According to HSE06 hybrid DFT, alpha-vanadia (Pmmn) (+4.5% uniaxial strain along [010]) (remark: doubtful: it relaxed to a cell whose proportions differ from the given one's by over 8%) has an atomic volume of 13.6 Å3/atom. Measurements on unstrained V2O5 (Pmmn) find a volume of 12.80 Å³/atom (292 K, diffraction). According to DD-r2SCANH, monoclinic scandium indium aluminum nitride (ScInAl2N4) (P2/m) (at 4 GPa) has a computed minimum direct band gap of 3.311 eV.